First-principles data

monoclinic TiPtS$_{4}$ (space group P2/m) by DFT (LDA) → calculated E$_{g}$ 0.1 eV
orthorhombic Ta$_{2}$CoCu (space group Amm2) by DFT-PBE → mean density of states in a window of roughly ±0.2 eV centred on E$_{F}$ 0.966 states/eV per atom, mean Fermi velocity ⟨v$_{F}$⟩ 1.914 10⁵ m/s
TiSi4C5 (space group I-4m2) by DFT-PBEsol → directional harmonic mean hole mass ⟨1/m$_{h}$*⟩⁻¹ 0.621 m0
hexagonal TaSiC$_{2}$ (space group P6$_{3}$mc) by DFT-PBEsol → calculated density 7.952 g/cm3, average nearest-neighbor distance 1.956 Å, lattice parameter along the a axis 3.202 Å, c-axis length 10.96 Å, Ta-site bond length averaged over the 4 nearest neighbours 2.070 Å
tetragonal Ge$_{4}$SSe$_{3}$ (space group P4/mmm) by PET-MAD-S 1.6 (machine-learned potential) → E$_{form}$ -0.1 eV/atom
orthorhombic Ba$_{2}$TiRuO$_{6}$ (space group Pmm2) by DFT-PBEsol → mean density of states in a window of roughly ±0.2 eV centred on E$_{F}$ 0.393 states/eV per atom, spin polarization near E$_{F}$ 9.34 %, highest spin moment of any atom 0.195 μB
tetragonal scandium oxide (space group P4$_{2}$/mcm) by DFT-r2SCAN → E$_{form}$ -3.4 eV/atom; vs expt.: Sc2O3 (Ia-3): formation enthalpy -3.9523 eV/atom (298 K)
tetragonal Hf$_{2}$SnSiO$_{8}$ (space group I-4m2), +3% isotropic strain within the (100) plane by DFT-r2SCAN → c-axis length 6.569 Å, calculated density 7.065 g/cm3, average nearest-neighbor distance 1.845 Å, d$_{min}$(Sn–first shell) 1.938 Å, longest center-to-vertex distance in the Sn coordination polyhedron 1.941 Å, strain along the (100) plane normal -2.318 %
tetragonal Mg$_{2}$SnSiN$_{4}$ (space group I-4), +1.5% isotropic strain within the (100) plane by DFT-PBE → atomic volume 13 A^3/atom
rhombohedral La$_{2}$ScFeO$_{6}$ (space group R-3) by mBJ (remark: doubtful) → directional harmonic mean hole mass ⟨1/m$_{h}$*⟩⁻¹ 1.220 m0
monoclinic Al$_{5}$PAs$_{2}$Sb$_{2}$ (space group Cm), +1.2% [001] uniaxial strain by PET-MAD-S 1.6 (machine-learned potential) → strain energy 1.227 meV atom⁻¹, uniaxial stress (tension positive) 1.336 GPa
SrBiCuS3 (space group Cmcm) by r2SCAN+rVV10 (remark: doubtful) → electron effective mass 0.42 m0
tetragonal Fe$_{2}$Co$_{6}$NiSi$_{3}$ (space group I4/mmm), -2% [100] uniaxial strain by DFT-PBEsol → mean density of states in a window of roughly ±0.4 eV centred on E$_{F}$ 0.897 states/eV per atom, spin polarization near E$_{F}$ -46.23 %, highest spin moment of any atom 2.687 μB, strain energy 2.702 meV atom⁻¹, uniaxial stress (tension positive) -3.564 GPa
monoclinic Pt$_{2}$Te$_{2}$SeS (space group Pm) by PET-MAD-S 1.6 (machine-learned potential) (remark: without LO-TO splitting) → ω$_{max}$(Γ) 276 cm-1
AlB2-type chromium diboride by RPBE → net magnetic moment μ 0.5 μB per atom
tetragonal zirconia (space group P4$_{2}$/nmc), +3% isotropic strain within the (110) plane by DFT-PBE → atomic volume 12 A^3/atom; vs expt.: unstrained ZrO2 (P42/nmc): volume 11.13 Å³/atom (diffraction)